beta-PdBi$_2$
functional: r2SCAN+rVV10
volume: 25 Å³ per atom
measured: volume 24.46 Å³/atom (diffraction)

Cu3Ga4Al [P4/mmm]
functional: r2SCAN+rVV10
volume: 14 Å³ per atom

cubic sodium thiophosphate [I$\bar{4}$3m]
functional: GGA-PBEsol
volume: 21 Å³ per atom
measured: Na3PS4 (P-421c): volume 21.44 Å³/atom (300 K, diffraction)

trigonal Cs$_2$Ag$_3$BH$_4$ [P3m1]
functional: r2SCAN+rVV10
volume: 22 Å³ per atom

tetragonal palladium hydride [P4$_2$/mmc]
functional: r²SCAN
volume: 9 Å³ per atom
measured: PdH (Fm-3m): volume 8.52 Å³/atom (diffraction)

tetragonal zinc gallium telluride [I$\bar{4}$2m]
functional: r²SCAN
volume: 31 Å³ per atom

orthorhombic C$_3$HSe [Cmcm]
functional: r2SCAN+D4
volume: 15 Å³ per atom

trigonal Al$_5$Si$_5$C$_4$N$_6$ [P3m1]
functional: r²SCAN
volume: 10 Å³ per atom

cubic YRu [Pm$\bar{3}$m]
functional: r²SCAN
volume: 20 Å³ per atom

YThScGa6 [P-6m2]
functional: r²SCAN
volume: 21 Å³ per atom

Y2Br3Cl3 [R3]
functional: r2SCAN+rVV10
volume: 32 Å³ per atom

ZrB6 [Pm-3m]
functional: r²SCAN
volume: 9 Å³ per atom

Na2TiO3 [C2/m]
functional: r²SCAN
volume: 11 Å³ per atom

cubic Lu$_4$N$_3$ [Pm$\bar{3}$m]
functional: r²SCAN
volume: 15 Å³ per atom

BaP8 [P-1]
functional: r²SCAN
volume: 23 Å³ per atom

triclinic ScSn$_4$Nb$_3$O$_{13}$ [P1]
functional: r²SCAN
volume: 14 Å³ per atom